SevenNet-l3i5 (machine-learned potential) gives CdZn₅Se₄TeS (space group P3) an average volume per atom of 25.0 A^3/atom.
rigid-ion Morse (force field) gives BaSrSnO₄ (space group Cmc2₁) (remark: doubtful) an average volume per atom of 15.7 A^3/atom.
PBEsol gives La4Hf2TiO12 (space group R-3) an average volume per atom of 12.9 A^3/atom.
PBEsol predicts that Cu₄Hf₂Se₅S (space group Pm) has an average volume per atom of 20.1 A^3/atom.
r2SCAN predicts that IrGe₄ (space group Ccce) has an average volume per atom of 17.3 A^3/atom.
HSE06 gives Sr2TaN3 (space group C2/c) an average volume per atom of 17.8 A^3/atom. When it is measured, the volume is 17.68 Å³/atom (diffraction).
PBEsol gives Pb₂MgF₆ (space group Fmmm) an average volume per atom of 13.3 A^3/atom.
SOGGA11 gives RbNa₂Au₃Sb₂ (space group R-3m) an average volume per atom of 28.6 A^3/atom.
PBEsol gives LuAlTa₂O₈ (space group P2) an average volume per atom of 11.3 A^3/atom.
SevenNet-0 (machine-learned potential) predicts that K₂OsO₂F₄ (space group C2/m) has an average volume per atom of 15.8 A^3/atom.
PET-OMat-S+D3(BJ) (machine-learned potential) gives Mg₃CdHgSeTe₄ (space group P1) an average volume per atom of 32.2 A^3/atom.
PBEsol predicts that Zn₈S₆TeSe (space group Pm) has an average volume per atom of 20.6 A^3/atom.
SevenNet-l3i5 (machine-learned potential) predicts that MgBe₂P₂ (space group P-3m1) has an average volume per atom of 14.4 A^3/atom.
r2SCAN gives SrMnF₆ (space group R-3m) an average volume per atom of 12.4 A^3/atom.
PET-OMat-S (machine-learned potential) gives Al₂W₅ (space group R-3m) an average volume per atom of 15.9 A^3/atom.
MACE-MPA-0 (machine-learned potential) predicts that FeCo₃Ga₄ (space group P4/mmm) has an average volume per atom of 12.0 A^3/atom.
PBEsol predicts that HfTi4MoSi4 (space group P4/m) has an average volume per atom of 15.0 A^3/atom.
PET-MAD-S 1.6+D3(BJ) (machine-learned potential) predicts that Cd₂ZnSeTe₂ (space group Cmc2₁) has an average volume per atom of 30.0 A^3/atom.
HSE06 gives Ca2BiF (space group P4/nmm) an average volume per atom of 24.4 A^3/atom.
BEEF-vdW predicts that PdAl (space group Pnma) has an average volume per atom of 15.8 A^3/atom.
PBEsol predicts that Ti₄Ru₂Fe₄Ir₂ZnGa₃ (space group Fmm2) has an average volume per atom of 13.0 A^3/atom.
HSEsol gives In₈Se₃S (space group Cm) an average volume per atom of 25.2 A^3/atom.
N12 gives Pd₈In (space group I4/mmm) an average volume per atom of 15.2 A^3/atom.
PET-MAD-S 1.6+D3(BJ) (machine-learned potential) gives Ca4BiTe2Br (space group Cccm) an average volume per atom of 31.5 A^3/atom.